DFT results

M'-LuTaO4 [P2/c] by PBEsol → atomic volume 11.7 Å³ per atom; vs expt.: volume = 11.92 Å³/atom (diffraction)
LuZr2N2 [R-3m] by r2SCAN → atomic volume 15.0 Å³ per atom